Calculated properties

Q: What does DFT (PBE) give for a (100)-oriented rutile vanadium dioxide surface (4.6 Å thick film)?
A: The N(E) within ~0.2 eV of EF is 0.419 states/eV per atom, the spin polarization ratio near the Fermi energy is 99.64 % and the largest on-site spin moment is 0.786 Bohr magnetons.

Task: estimate the PET-OMAD-S (machine-learned potential) result for a (110)-oriented CsCl-type cesium auride surface (9.3 Å thick film).
Answer: surface energy γ 0.17 J/m2

Task: estimate the DFT (PBE) result for a (110)-oriented LiCuO surface in I4/mmm (12.0 Å thick film).
Answer: surface energy γ 0.31 J/m2

Q: What does DFT (PBE) give for Ga6PAs5 in Cm?
A: The length of lattice vector a is 6.987 Å, the unit-cell parameter b is 12.10 Å, the unit-cell parameter c is 6.987 Å, the mass density is 4.912 g/cm^3, the mean distance to the closest neighbouring atom is 2.445 Å and the conventional-cell β is 109.4 degrees.

Task: estimate the DFT (PBE) result for CoNi3Si4 in R3.
Answer: length of lattice vector a 6.361 Å and unit-cell parameter c 7.728 Å

Task: estimate the rVV10 result for Al incorporated on the Ge sublattice in Sc2Ge2Te5 in P-3m1 (1 of 8 replaced) (remark: doubtful: the moment doesn't fit the electron count, so bands are partly filled on this k-mesh).
Answer: net spin magnetisation per cell 0.553 Bohr magnetons and largest on-site spin moment 0.096 Bohr magnetons

Task: estimate the DFT (PBEsol) result for a neutral Ta antisite on the Ti site in Ti2TaNbAl12 in Pmmm (periodic cell with 32 atoms).
Answer: N(E) within ~0.4 eV of EF 0.280 states/eV per atom

Task: estimate the PET-OMat-S (machine-learned potential) result for a neutral Al-site vacancy in Ga3AlPAs3 in Amm2 (supercell size: 32 atoms, reference: pure elements).
Answer: defect formation enthalpy ΔHf 3.38 eV

Task: estimate the r2SCAN meta-GGA result for a neutral Sb interstitial in SbPbBiO6 in P312 (periodic cell with 27 atoms) (remark: doubtful).
Answer: calculated largest Eg near the Fermi energy 2.567 eV

Q: What does r2SCAN meta-GGA give for Na4MgTe2Br2 in I4/mmm?
A: The average electron effective mass is 0.34 m_e.

Task: estimate the vdW-DF-cx result for a (001)-oriented InScAl2O6 surface in P21/c (10.3 Å thick film).
Answer: CBM depth below vacuum 5.30 eV

Task: estimate the DFT-LDA result for the (10-10) surface of wurtzite CdO in P63mc (12.4 Å film).
Answer: mean distance to the closest neighbouring atom 2.111 Å, separation of the film's two opposite outermost atomic planes 10.38 Å and shortest interatomic distance 2.057 Å

As measured, bulk PbTe (rocksalt, Fm-3m) has a smallest direct gap of 0.32 eV (300 K).
Q: What does HSE03 give for a (001)-oriented rock salt lead telluride surface (9.6 Å thick film)?
A: The calculated direct band gap is 1.062 eV.

Q: What does r2SCAN meta-GGA give for Ge incorporated on the Ga sublattice in SrGaAl2As in P3m1 (1 of 6 replaced)?
A: The substitutional energy is -0.45 eV.

Q: What does vdW-DF-cx give for a (100)-oriented ordered In2S2.5Se0.5 surface in C2 (19.5 Å thick film)?
A: The ionization potential (IP) is 5.92 eV.

Q: What does rigid-ion Morse (force field) give for BaSrTi2O6 in Fm-3m?
A: The bulk modulus K is 165 GPa.

Task: estimate the DFT (PBE) result for a neutral B-site vacancy in cubic boron arsenide (periodic cell with 32 atoms).
Answer: average outward displacement of the defect's nearest neighbors -0.012 Å and greatest distance moved by any host atom 0.012 Å

In the lab, BN (hexagonal layered, P63/mmc) shows a smallest direct gap of 6.36 eV (film, 300 K, photocurrent excitation spectroscopy).
Task: estimate the HSE06@PBE result for a (110)-oriented zinc blende boron nitride surface (6.4 Å thick film).
Answer: calculated direct band gap 4.048 eV

Q: What does PET-MAD-S 1.6 (machine-learned potential) give for Si incorporated on the Al sublattice (10-fold site) in CaCoAuAl9 in P-6m2 (1 of 18 replaced)?
A: The substitutional energy is 0.63 eV.

Q: What does HSE06@PBE give for a neutral Se interstitial in MgZn2S2Se in P3m1 (periodic cell with 24 atoms)?
A: The calculated largest Eg near the Fermi energy is 2.685 eV and the calculated E_LUMO − E_HOMO is 2.685 eV.

Task: estimate the DFT-LDA result for CdAlGaSe4 in I-4.
Answer: average electron effective mass 0.15 m_e

Task: estimate the DFT (PBE) result for tetragonal yttrium oxychloride in P4/nmm.
Answer: calculated band gap Eg 5.12 eV

Q: What does DFT (PBE) give for Al incorporated on the Si sublattice in ordered Ge1.5Si1.5N4 in P31c (1 of 6 replaced)?
A: The length of lattice vector a is 8.090 Å, the unit-cell parameter c is 5.840 Å, the avg. dopant–NN distance (4 neighbors) is 1.855 Å and the volume change per atom is 1.840 %.

Q: What does DFT (PBE) give for Mg2Cd3SeTe4 in Cm?
A: The ΔEf is -0.67 eV/atom.

Q: What does DFT (PBEsol) give for a (100)-oriented CoAuSi2 surface in Pmn21 (5.2 Å thick film)?
A: The N(E) within ~0.2 eV of EF is 0.476 states/eV per atom.

Q: What does DFT (PBE) give for ordered In0.6Ga0.4As in Cm?
A: The atomic volume is 27.2 Å³ per atom.

Q: What does HSEsol give for a (100)-oriented ordered ZnSe0.8Te0.2 surface in I-4m2 (4.1 Å thick film)?
A: The CBM depth below vacuum is 2.99 eV.

Task: estimate the DFT (PBE) result for a (001)-oriented Mo2CoS4 surface in C2/m (16.1 Å thick film).
Answer: E_vac − EF 5.01 eV

Task: estimate the r2SCAN meta-GGA result for the (10-10) surface of RuAl2 in P-3m1 (9.9 Å film) (remark: doubtful: it includes the strain energy of another functional's geometry).
Answer: surface energy γ 1.72 J/m2

Q: What does WC give for a (010)-oriented Li2TaNbN4 surface in C2/m (6.1 Å thick film)?
A: The CBM depth below vacuum is 2.73 eV.

Task: estimate the r2SCAN meta-GGA result for Ag substituting for Pt (site 3 of 4) in Pt4SiGe3 in Pm (6.25% Ag).
Answer: length of lattice vector a 5.791 Å, unit-cell parameter b 3.669 Å, unit-cell parameter c 6.117 Å, avg. dopant–NN distance (10 neighbors) 2.760 Å and volume change per atom 0.854 %

Task: estimate the DFT (PBE) result for V3Al3BiSb2 in C2.
Answer: N(E) within ~0.4 eV of EF 0.608 states/eV per atom, spin polarization ratio near the Fermi energy 10.07 %, largest on-site spin moment 0.550 Bohr magnetons and enthalpy of mixing ΔH_mix from the P3112 end members VAlBi and VAlSb 7.128 meV/atom